r2SCAN predicts that BN [F-43m, cubic] has a volume of 6 Å³/atom. Experimentally, it has a volume of 5.91 Å³/atom (diffraction).
r2SCAN predicts that NaTaO$_{3}$ [R-3, rhombohedral] has a volume of 13 Å³/atom. In experiments on NaTaO3 (Pnma), the volume is 11.74 Å³/atom (diffraction).
PBE gives periclase (MgO) a volume of 10 Å³/atom. When it is measured, the volume is 9.35 Å³/atom (300 K, diffraction).
PBE predicts that BeTiB [P-6m2, hexagonal] has a volume of 10 Å³/atom.
MACE-MPA-0 (machine-learned potential) gives PdGa$_{2}$Al$_{2}$Ge [R3m, rhombohedral] a volume of 19 Å³/atom.
vdW-DF2 gives ordered Sn$_{0.25}$Ge$_{0.25}$Si$_{0.5}$O$_{2}$ [C2, monoclinic] a volume of 15 Å³/atom.
PBE gives HfTa$_{2}$C$_{3}$ [P-3m1, trigonal] a volume of 11 Å³/atom.
PET-OMat-S (machine-learned potential) gives ordered Sn$_{0.5}$Ge$_{0.5}$S$_{2}$ [I-4, tetragonal] a volume of 28 Å³/atom.
PBE gives hexagonal WSi2 [P6422] a volume of 14 Å³/atom. Measurements on WSi2 (I4/mmm) find a volume of 13.48 Å³/atom (diffraction).
PBEsol gives Cd$_{2}$TiSnO$_{6}$ [R3, rhombohedral] a volume of 12 Å³/atom.
MEAM (force field) gives MnFe2Ni [P4/mmm] a volume of 12 Å³/atom.
Stillinger-Weber (force field) predicts that ordered HgSe$_{0.5}$Te$_{0.5}$ [Pmc2$_{1}$, orthorhombic] has a volume of 31 Å³/atom.
EAM (force field) gives TiAg [P4/nmm] a volume of 18 Å³/atom. In the lab, TiAg (P4/mmm) shows a volume of 17.17 Å³/atom (diffraction).
PBEsol predicts that CuCdSn2O6 [R3] has a volume of 12 Å³/atom.
MACE-MPA-0 (machine-learned potential) predicts that SrAuSi$_{3}$ [I4mm, tetragonal] has a volume of 20 Å³/atom.
PET-OMat-S (machine-learned potential) predicts that Ti$_{2}$CN [R-3m, rhombohedral] has a volume of 10 Å³/atom.
RPBE predicts that ordered K$_{0.5}$Na$_{0.5}$SbO$_{3}$ [R3, rhombohedral] has a volume of 17 Å³/atom.
PBEsol gives Hf$_{3}$SiO$_{8}$ [P-43m, cubic] a volume of 10 Å³/atom.
PBEsol gives ordered Hf$_{0.75}$Zr$_{0.25}$O$_{2}$ [P1, triclinic] a volume of 11 Å³/atom.
r2SCAN gives CdSb [Pbca] a volume of 29 Å³/atom. In the lab, it shows a volume of 28.46 Å³/atom (diffraction).
GFN1-xTB (tight binding) predicts that ordered Ge$_{0.2}$Si$_{0.8}$C [R3m, rhombohedral] has a volume of 11 Å³/atom.
PET-OMAD-S (machine-learned potential) predicts that PdPtTe$_{2}$ [C2/m, monoclinic] has a volume of 22 Å³/atom.
PBE gives TiO$_{2}$(B) [C2/m, monoclinic] a volume of 12 Å³/atom. Experiment gives TiO2 (P42/mnm) a volume of 10.40 Å³/atom (diffraction).
PBE+D3(BJ) predicts that Zr$_{2}$TiSSe$_{5}$ [Cm, monoclinic] has a volume of 23 Å³/atom.